Computed values

compound  space group  system  theory  remark  result  experiment
Cs$_{2}$VOF$_{5}$  I4mm  -  DFT-r2SCAN  -  magnetic moment 0.00 μB per atom  -
Al$_{4}$As$_{2}$O$_{9}$  Pbam  gap: G0W0  the Bethe-Salpeter equation (on r²SCAN's bands, from G0W0's gap)  -  theoretical photon energy of the first bright exciton (counted from G0W0's gap) 5.96 eV  -
defect chalcopyrite CdGa$_{2}$S$_{4}$  -  -  r²SCAN+rVV10  -  density-of-states mass of the electrons 0.24 mₑ; electron mass in the lightest direction 0.23 mₑ; electron mass in the heaviest direction 0.29 mₑ; electrons' distance to the next band at their edge 1.10 eV; density-of-states mass of the holes 5.22 mₑ; hole mass in the lightest direction 1.14 mₑ  electron mass 0.19 m_e (single crystal, in the basal plane, 10 K, analysis of measured exciton spectra), hole mass 0.59 m_e (single crystal, 10 K, analysis of measured exciton spectra)
CeCl2F6  C2  -  r²SCAN+rVV10  -  energy above competing phases 108 meV/atom  -
NaF$_{3}$  Pnnm  -  DFT-r2SCAN  -  formation energy -1.49 eV per atom  -
Sr$_{3}$NbSb$_{3}$O  Pnma  -  DFT-r2SCAN  -  volume 32.8 Å³ per atom  -
RbSb(CO$_{3}$)F$_{2}$  P1  -  GW (G₀W₀@r²SCAN)  -  theoretical band gap 7.22 eV  -
KSc$_{2}$F$_{7}$  Cmmm  -  DFT-r2SCAN  without LO-TO splitting  highest zone-center phonon 545 cm⁻¹  -